{"compound": "BaSn2Te3", "space_group": "P-1, No. 2", "system": "(0 1 0)-oriented surface, 7.0 Å film", "method": "HSE06 hybrid DFT", "calculated minimum direct energy gap [eV]": 0.832}
{"compound": "RbNaO", "space_group": "P4/nmm", "system": "(100) surface, 10.1 Å film", "method": "r2SCAN meta-GGA", "calculated minimum direct energy gap [eV]": 1.448}
{"compound": "dicalcium silicate", "space_group": "C2/c, No. 15", "method": "DFT-LDA", "calculated minimum direct energy gap [eV]": 4.433}
{"compound": "BeCd4Te5", "space_group": "Imm2, No. 44", "system": "(1 0 0)-oriented surface, 8.9 Å film", "method": "HSE06 hybrid DFT", "calculated minimum direct energy gap [eV]": 2.410}
{"compound": "KCaAs", "space_group": "P4/nmm, No. 129", "system": "(1 0 0)-oriented surface, 7.6 Å film", "method": "HSE06 hybrid DFT", "calculated minimum direct energy gap [eV]": 1.328}
{"compound": "In2AsSb", "space_group": "I-42d, No. 122", "system": "(1 1 0)-oriented surface, 8.9 Å film", "method": "HSE06 hybrid DFT", "calculated minimum direct energy gap [eV]": 1.362, "experiment": "InAs0.50Sb0.50 (alloy, zinc blende, F-43m): band gap = 0.11 eV (film, 5 K, magneto-infrared transmission)"}
{"compound": "CuGe2As3", "space_group": "Cc", "method": "HSE06 hybrid DFT", "calculated minimum direct energy gap [eV]": 0.161}
{"compound": "MgZrN2", "space_group": "I41/amd, No. 141", "system": "(1 1 0)-oriented surface, 11.0 Å film", "method": "HSE06 hybrid DFT", "calculated minimum direct energy gap [eV]": 1.911}
{"compound": "Bi2PoSe2", "space_group": "R3m, No. 160", "system": "nanosheet, 2 layers", "method": "HISS", "calculated minimum direct energy gap [eV]": 0.642, "directional harmonic mean hole mass ⟨1/mh*⟩⁻¹ [m0]": 0.685}
{"compound": "In3Al2P5", "space_group": "C2, No. 5", "system": "(1 0 0)-oriented surface, 13.5 Å film", "method": "MS0", "calculated minimum direct energy gap [eV]": 0.941, "experiment": "In3Al2P5 (alloy, P63mc): band gap = 2.23 eV (nanostructure, 300 K, photoluminescence)"}
{"compound": "CsKC2", "space_group": "Pnma", "system": "(010) surface, 5.9 Å film", "method": "HISS", "calculated minimum direct energy gap [eV]": 3.557}
{"compound": "RbTlI2", "space_group": "R3m, No. 160", "system": "(11-20)-oriented surface, 12.3 Å film", "method": "HISS", "calculated minimum direct energy gap [eV]": 3.811}
{"compound": "CsLiI2", "space_group": "Immm, No. 71", "system": "(1 0 0)-oriented surface, 11.7 Å film", "method": "r2SCAN meta-GGA", "calculated minimum direct energy gap [eV]": 4.255}
{"compound": "BeZn2SeTe2", "space_group": "P3m1, No. 156", "method": "r2SCAN meta-GGA", "calculated minimum direct energy gap [eV]": 1.369}
{"compound": "SrNbNO2", "space_group": "I4cm, No. 108", "system": "(1 0 0)-oriented surface, 8.3 Å film", "method": "HSE06 hybrid DFT", "calculated minimum direct energy gap [eV]": 3.206, "experiment": "bulk SrNbNO2 (perovskite, I4/mcm): band gap = 1.8 eV (powder, UV-vis diffuse reflectance spectroscopy)"}
{"compound": "BaSrSeTe", "space_group": "R3m, No. 160", "method": "HSEsol", "calculated minimum direct energy gap [eV]": 2.907}
{"compound": "WMoS2Se2", "space_group": "C2/m, No. 12", "system": "nanosheet, 2 layers", "method": "HSEsol", "calculated minimum direct energy gap [eV]": 2.107, "experiment": "WMoS2Se2 (alloy, P63/mmc): optical gap = 1.74 eV (nanostructure, UV-Vis absorbance)"}
{"compound": "anti-PbCl2-type rubidium telluride", "system": "(0 0 1)-oriented surface, 10.9 Å film", "method": "DFT (PBEsol)", "calculated minimum direct energy gap [eV]": 1.693}
{"compound": "MgCd4O5", "space_group": "I4/mmm, No. 139", "system": "(1 1 0)-oriented surface, 9.3 Å film", "method": "HISS", "calculated minimum direct energy gap [eV]": 2.471}
{"compound": "Cd2ZnS3", "space_group": "Pmn21", "system": "(010) surface, 12.1 Å film", "method": "HSE06 hybrid DFT", "calculated minimum direct energy gap [eV]": 2.661}
{"compound": "Y2CF2", "space_group": "P-3m1, No. 164", "system": "(11-20)-oriented surface, 5.4 Å film", "method": "HSE06 hybrid DFT", "calculated minimum direct energy gap [eV]": 1.152}
{"compound": "RbKAg2Te2", "space_group": "P-3m1, No. 164", "system": "(11-20)-oriented surface, 11.8 Å film", "method": "HSE06 hybrid DFT", "calculated minimum direct energy gap [eV]": 2.019}
{"compound": "InGaO2", "space_group": "R-3m, No. 166", "system": "(11-20)-oriented surface, 4.5 Å film", "method": "HSE06 hybrid DFT", "remark": "doubtful", "calculated minimum direct energy gap [eV]": 0.231}
{"compound": "NaH2I", "space_group": "P21/m, No. 11", "method": "r2SCAN meta-GGA", "calculated minimum direct energy gap [eV]": 5.212}
{"compound": "barite-type potassium fluoroborate", "system": "(1 0 0)-oriented surface, 8.6 Å film", "method": "rev-vdW-DF2", "calculated minimum direct energy gap [eV]": 7.136}
{"compound": "Cs2MgI4", "space_group": "I4/mmm, No. 139", "method": "MS2", "calculated minimum direct energy gap [eV]": 3.398}
{"compound": "yttrium scandate", "space_group": "R-3, No. 148", "system": "(10-11)-oriented surface, 18.2 Å film", "method": "HSE06 hybrid DFT", "calculated minimum direct energy gap [eV]": 4.427}
{"compound": "RbClF", "space_group": "I4/mmm, No. 139", "system": "(0 0 1)-oriented surface, 9.2 Å film", "method": "r2SCAN meta-GGA", "calculated minimum direct energy gap [eV]": 3.551}
{"compound": "InAl5As6", "space_group": "C2, No. 5", "system": "(1 0 0)-oriented surface, 18.3 Å film", "method": "DFT-LDA", "calculated minimum direct energy gap [eV]": 1.015}
{"compound": "SrTl2O2", "space_group": "R-3m", "system": "sheet, 3 layers", "method": "HSE06+D3", "calculated minimum direct energy gap [eV]": 2.718}
{"compound": "FrAsH", "space_group": "C2/m", "system": "(010) surface, 8.6 Å film", "method": "HSE06 hybrid DFT", "calculated minimum direct energy gap [eV]": 0.237}
{"compound": "SnGeS3", "space_group": "P21/c, No. 14", "system": "nanosheet, 1 layer", "method": "MS-B86bl", "calculated minimum direct energy gap [eV]": 2.226, "experiment": "bulk SnGeS3 (P21/c): band gap = 2.23 eV"}